Computed values

[r2SCAN meta-GGA] AlY4SiO8N in P2_1/c: volume = 13.5 Å3/atom; vs measured: volume 13.43 Å³/atom (300 K, diffraction)
[r2SCAN meta-GGA] Rh2TiY2 in C2/c: volume = 20.9 Å3/atom
[r²SCAN+U+rVV10] MnPbNa2Br8 in P2/m: volume = 29.5 Å3/atom
[r2SCAN meta-GGA] Pb4VO8B in P2_1/c: volume = 15.9 Å3/atom